Calculated properties

Al5GaLa2 (Amm2), (010)-oriented surface, 13.2 Å thick film by HSE06 hybrid DFT -> calculated band gap 0.00 eV
CaSbO4 (P-1) by HSEsol -> calculated band gap 4.42 eV
CaF6GaLi (P312) by HSE06 hybrid DFT -> calculated band gap 9.05 eV
InNiRuZr (F-43m), (110)-oriented surface, 6.7 Å thick film by BEEF-vdW -> calculated band gap 0.00 eV
BrH8IN2 (P4mm) by r2SCAN meta-GGA -> calculated band gap 4.35 eV
Ga2Ni2Sr (Fddd), (010)-oriented surface, 7.8 Å thick film by DFT (PBEsol) -> calculated band gap 0.00 eV
Pt7V (I4/mmm), (100)-oriented surface, 7.8 Å thick film by HSE06 hybrid DFT -> calculated band gap 0.00 eV
CsLuTe2 (P63/mmc) by MS1 -> calculated band gap 1.67 eV
ScIn2N3 (P3m1), (11-20) surface, 7.0 Å film by TASK -> calculated band gap 1.78 eV
Al2CoSi2 (C2/m), (010)-oriented surface, 7.3 Å thick film by HISS -> calculated band gap 0.00 eV
CaSi2SrZn2 (P-3m1), (11-20)-oriented surface, 4.2 Å thick film by HSE06 hybrid DFT -> calculated band gap 0.28 eV
CaZnOS (calcium zinc oxysulfide) (P6_3mc), (11-20)-oriented surface, 5.6 Å thick film by DFT (PBEsol) -> calculated band gap 2.69 eV; vs measured: bulk CaZnOS (P63mc): band gap = 3.7 eV (experimental value quoted from Sambrook et al. 2007)
As2CoO6 (P-31m), (10-11)-oriented surface, 6.1 Å thick film by r²SCAN+rVV10 (remark: not the ground state) -> calculated band gap 1.78 eV
Se2Te (C2), two-dimensional (2D) nanosheet, 2L by r²SCAN+D3(BJ) -> calculated band gap 1.57 eV
V3WAl2C2 (P3m1), (11-20) surface, 4.4 Å film by SOGGA -> calculated band gap 0.00 eV
CrTe2I (C2/m) by HISS -> calculated band gap 0.64 eV
AgSO4 (I-4) by HSEsol -> calculated band gap 0.00 eV
Ge2PtSe2Te2 (C2/m), two-dimensional (2D) nanosheet, 2L by TASK -> calculated band gap 0.97 eV
ScPd2Ga (Fm-3m), (110) surface, 20.0 Å film by HSE06 hybrid DFT -> calculated band gap 0.00 eV
Hf3Pt2PdZnIn2, (010) film, about 13 Å thick ({10-10} on the underlying hexagonal axes) by DFT (PBEsol) -> calculated band gap 0.00 eV
Si2Ta2Ti (P4/mbm), (100)-oriented surface, 13.2 Å thick film by BEEF-vdW -> calculated band gap 0.00 eV
B2IrLaRu (I-4m2), (100)-oriented surface, 5.9 Å thick film by HSE06 hybrid DFT -> calculated band gap 0.00 eV
S5Te3V2W2 (Pm) by r²SCAN-L -> calculated band gap 0.00 eV
BiO8Sc2W (Cmmm), (010)-oriented surface, 10.3 Å thick film by HSE06 hybrid DFT -> calculated band gap 0.00 eV
MnNi5Pt6 (P2/m), (001)-oriented surface, 19.4 Å thick film by DFT (PBEsol) -> calculated band gap 0.00 eV
Al4CuTi5 (P4/mmm), (101)-oriented surface, 5.5 Å thick film by DFT (PBEsol) -> calculated band gap 0.00 eV
RhRu4Sc5 (P4/mmm), (110)-oriented surface, 6.7 Å thick film by HSE06 hybrid DFT -> calculated band gap 0.00 eV
S3Sc2Y (P-3m1), (11-20)-oriented surface, 7.4 Å thick film by HSE12s -> calculated band gap 0.00 eV
GaPd2Sr2, (100) slab, film thickness ~10 Å, plane indexed on the ordered lattice, Ca replacing the outermost Sr atoms by HSE06 hybrid DFT -> calculated band gap 0.00 eV
ZrPdNiSn (F-43m), (110) surface, 4.5 Å film by vdW-DF3-opt2 -> calculated band gap 0.00 eV
Ni2W, (110) slab, parent-cubic {111} orientation, with a thickness of about 11 Å by PBEsol+DMFT -> calculated band gap 0.00 eV
AlPd4Sc5 (P4/mmm) by HSE06 hybrid DFT -> calculated band gap 0.00 eV